GGA-PBEsol gives Co4Pt5Cu [P4/mmm] (+2% biaxial strain in the (001) plane) a lattice strain Δd/d_0 of the (001) planes of -2.411 %. HSE06+D3 predicts that monoclinic benzene (C6H6) [P21/c] (+1.5% biaxial strain in the (001) plane) has a volume per atom of 9.7 Å^3/atom. Measurements on unstrained C6H6 (P21/c) find a volume of 8.31 Å³/atom (120 K, diffraction). PET-OMAD-S+D3(BJ) (machine-learned potential) predicts that ZrPt2S6 [C2/m] (-1% uniaxial strain along [010]) (remark: doubtful: it relaxed to a cell whose proportions differ from the given one's by over 8%) has a volume per atom of 17.7 Å^3/atom. r²SCAN predicts that Au2CdGeS4 [Pmn21] (-1.6% biaxial strain in the (100) plane) (remark: doubtful) has a harmonic mean of the directional hole effective masses of 0.763 m_0.